1. ZnHfP₂ in R3m: DFT (PBE) theoretical bandgap 0.53 eV
2. Ga₂AlPAs₂ in Imm2, +1% isotropic strain within the (001) plane: DFT (PBE) cell parameter a 4.045 angstrom, unit-cell parameter b 12.13 angstrom, lattice parameter c 5.607 angstrom, volumetric mass density 4.190 g/cc, average distance from each atom to its closest neighbor 2.432 angstrom, shortest P–X distance (X in the first shell) 2.403 angstrom
3. Pb2ZrSnO6 in I4/m, at 8 GPa: DFT (PBE) atomic volume 13.7 Å³ per atom
4. TiWMoAl in F4̄3m: DFT-LDA enthalpy of formation -0.14 eV/atom
5. OsSbSe in P2₁/c, +0.8% isotropic strain within the (001) plane: CHGNet 0.3.0 (machine-learned potential) elastic strain energy 1.015 meV atom⁻¹, average of the two in-plane principal stresses (tension taken as positive) 0.991 GPa
6. Hg2Pb in Fd-3m: DFT (PBE) atomic volume 27.5 Å³ per atom
7. MgCuZn₂O₄ in P3m1, at the lattice parameters of MgCdZn₂O₄: WC D(E) averaged from about 0.2 eV below to about 0.2 eV above EF 0.441 states/eV per atom, spin polarization ratio near the Fermi energy -46.60 %, largest local magnetic moment (spin contribution) 0.325 μ_B
8. Co2PtNiSi4 in Pm, +2.4% uniaxial strain along [010]: GFN1-xTB (tight binding) (remark: doubtful: it relaxed to a cell whose proportions differ from the given one's by over 8%) elastic strain energy 2.080 meV atom⁻¹, uniaxial tensile stress (negative in compression) 1.762 GPa
9. ordered InP₀.₅As₀.₅ in P3m1: PET-OMAD-S+D3(BJ) (machine-learned potential) (remark: without LO-TO splitting) highest-frequency Γ mode without LO–TO splitting 310 cm^-1
10. AuBr in P4₂/ncm, -1.6% isotropic strain within the (001) plane: PBE+D3(BJ) atomic volume 27.0 Å³ per atom; vs measured: unstrained AuBr (P42/ncm): volume 28.02 Å³/atom (diffraction)
11. Ca₂SrTi₃O₉ in Amm2, -3% uniaxial deformation along [100]: DFT (PBEsol) theoretical bandgap 2.25 eV
12. CaNb₂V₂O₁₁ in R3̄m: PBE+U cell parameter a 5.653 angstrom, lattice parameter c 26.06 angstrom
13. V₂Bi₂Al₂O₉ in Pbam: PBE+U largest local magnetic moment (spin contribution) 1.850 μ_B
14. CsKBr2 in P-3m1, +0.75% biaxial strain in the (0001) plane: DFT (PBEsol) lowest ω_opt(Γ) (< 0 if imaginary) 51.91 cm^-1, mean high-frequency relative permittivity 2.652
15. RuAl₂ in I4/mmm, +1% uniaxial deformation along [100]: DFT (PBEsol) (remark: without LO-TO splitting) highest-frequency Γ mode without LO–TO splitting 450 cm^-1
16. ordered In₁.₅Al₁.₅N₂As in P3m1: DFT-LDA D(E) averaged from about 0.4 eV below to about 0.4 eV above EF 0.066 states/eV per atom